Simulation summary

* GeSi2C2Sn (space group P3m1), +2.25% biaxial strain in the (0001) plane: GGA-PBEsol mean atomic volume 16.1 A^3/atom
* trigonal MgHgS₂ (space group P3m1, No. 156): GGA-PBEsol mean atomic volume 24.0 A^3/atom
* rock-salt magnesium telluride: PET-OMat-S (machine-learned potential) mean atomic volume 26.6 A^3/atom [expt.: MgTe (P63mc): volume 33.00 Å³/atom (diffraction)]
* trigonal W₂Nb₂S₇Se (space group P3m1, No. 156), -3% strain applied along the [11̄00] axis: PBE+D3(BJ) mean atomic volume 17.9 A^3/atom